{"compound": "WTa2LuB8", "space_group": "No. 191", "method": "r2SCAN", "density [g/cm³]": 11.89, "cohesive energy [eV/atom]": 7.09, "states at Fermi level [per eV per atom]": 0.20}
{"compound": "BeK2ICl3", "space_group": "No. 4", "method": "r2SCAN", "calculated least direct gap [eV]": 5.20}
{"compound": "BiLaO2Se", "space_group": "No. 63", "method": "HSE06+D3", "calculated band gap [eV]": 2.85}
{"compound": "VLi2Cl4", "space_group": "No. 74", "method": "r2SCAN+rVV10", "net moment [μB per atom]": 0.00}
{"compound": "WBO4", "space_group": "No. 88", "method": "HSE06", "calculated band gap [eV]": 2.68}
{"compound": "TlCu3Ga4O12", "space_group": "C2/m", "method": "r2SCAN", "largest atomic moment [μB]": 0.99, "magnetisation [T]": 0.00, "lead of parallel spins over the best other order [meV per magnetic atom]": -9}
{"compound": "SrLaON", "space_group": "P21/c", "method": "PBE", "energy of formation [eV per atom]": -1.97}
{"compound": "NiTiAs", "space_group": "No. 216", "method": "r2SCAN", "density [g/cm³]": 6.76, "energy above competing phases [meV/atom]": 139, "cohesive energy [eV/atom]": 4.76, "states at Fermi level [per eV per atom]": 0.78}
{"compound": "NiPdS2", "space_group": "P42/m", "method": "PBE", "calculated band gap [eV]": 0.00}
{"compound": "ordered Mg0.5Zn0.5S", "space_group": "No. 33", "method": "HSE06", "volume [Å³ per atom]": 21.4}
{"compound": "Ni2Sc2GeTe", "space_group": "No. 115", "method": "PBE", "energy of formation [eV per atom]": -0.81}
{"compound": "Ti2CaBaO6", "space_group": "No. 160", "method": "r2SCAN", "density [g/cm³]": 4.97, "energy above competing phases [meV/atom]": 50, "cohesive energy [eV/atom]": 6.43}
{"compound": "trigonal barium disilicide", "space_group": "No. 164", "method": "r2SCAN", "volume [Å³ per atom]": 25.5, "expt.": "volume 25.20 Å³/atom (diffraction)"}
{"compound": "FeMnLiF6", "space_group": "No. 146", "method": "r2SCAN+U", "density [g/cm³]": 3.58, "energy above competing phases [meV/atom]": 37}
{"compound": "Pt2KTe3", "space_group": "No. 166", "method": "r2SCAN", "volume [Å³ per atom]": 30.5}
{"compound": "Ga5Co2Fe", "space_group": "No. 84", "method": "r2SCAN", "net moment [μB per atom]": 0.50}
{"compound": "MnCrO4H", "space_group": "No. 9", "method": "r2SCAN+U", "largest atomic moment [μB]": 2.77, "magnetisation [T]": 1.18, "lead of parallel spins over the best other order [meV per magnetic atom]": 6.2}
{"compound": "NaMnF5", "space_group": "C2/c", "method": "r2SCAN", "energy of formation [eV per atom]": -2.79}
{"compound": "Al3Sc2C3N", "space_group": "No. 194", "method": "PBE", "density [g/cm³]": 3.47, "cohesive energy [eV/atom]": 5.87, "states at Fermi level [per eV per atom]": 0.02}
{"compound": "Cs2PdI4Cl", "space_group": "Amm2", "method": "r2SCAN+rVV10", "volume [Å³ per atom]": 40.3}
{"compound": "ErRuSn", "space_group": "Imm2", "method": "PBE", "remark": "4f moments left out", "net moment [μB per atom]": 0.00}
{"compound": "ordered Mg0.5Zn0.5Ag", "space_group": "No. 225", "method": "r2SCAN", "energy of formation [eV per atom]": -0.13}
{"compound": "Ta3B4", "space_group": "No. 71", "method": "r2SCAN", "shear modulus [GPa]": 225, "Young's modulus [GPa]": 542}
{"compound": "IrBe2", "space_group": "Cmcm", "method": "r2SCAN", "volume [Å³ per atom]": 10.1}